- ordered Cs1.5Rb0.5AgP [No. 6]: r²SCAN E_f -0.42 eV/atom
- Co7Cu [No. 225]: GGA-PBEsol bulk modulus B 238 GPa
- CdSiN2 [No. 122], +2.4% biaxial strain parallel to (001), zero out-of-plane strain: r²SCAN lowest optical phonon frequency at Γ (imaginary shown as negative) 116.8 cm-1, ⟨ε∞⟩ 5.532, directionally averaged long-wavelength refractive index 2.352, Δn (ne − no) -0.070
- HfMoS3Te [No. 156]: LDA (remark: doubtful: it includes the strain energy of another functional's geometry) E_f -0.98 eV/atom
- GaSn3C3N [No. 6]: B3PW91 calculated direct gap Eg,dir 1.734 eV
- Li2GeSe3 [No. 44], +2% biaxial strain parallel to (001), zero out-of-plane strain: r²SCAN calculated direct gap Eg,dir 0.971 eV
- defect stannite zinc indium selenide: LDA atomic volume 25.9 A^3/atom; vs experiment: ZnIn2Se4 (I-4): volume = 26.60 Å³/atom (diffraction)
- Cu2AlBSe4 [No. 82], [001] axis strained uniaxially by -3%: HSEsol (remark: without LO-TO splitting) highest Γ-point phonon frequency 590 cm-1
- zinc-blende lead selenide: r2SCAN+rVV10+SOC atomic volume 39.3 A^3/atom; vs experiment: PbSe (Fm-3m): volume = 28.67 Å³/atom (298 K, diffraction)
- PbSn3Se4 [No. 65]: HSE E_f -0.45 eV/atom
- GaAl3N3As [No. 6], [100] axis strained uniaxially by +0.8%: PET-OMat-S (machine-learned potential) strain energy 0.579 meV per atom, applied uniaxial stress (σ > 0 for tension) 1.768 GPa
- Ti3Se2S4 [No. 12], at 4 GPa: LDA D(E) averaged from about 0.2 eV below to about 0.2 eV above EF 0.265 states/eV per atom
- In2GaAsSb2 [No. 156]: PBE0-1/3+SOC calculated band gap 0.88 eV
- Cd4SSeTe2 [P3m1]: GGA-PBEsol (remark: doubtful: the gap is so narrow that the bands may be crossed or inverted) calculated band gap 0.08 eV
- cobalt metaphosphate [No. 162], in the unit cell of CoAs2O6: r2SCAN+rVV10 magnetization M 0.33 μ_B/atom
- TiCu2Al [Fm-3m], +3% uniaxial strain along [110]: EAM (force field) atomic volume 14.6 A^3/atom; vs experiment: unstrained TiCu2Al (Fm-3m): volume = 13.66 Å³/atom (diffraction)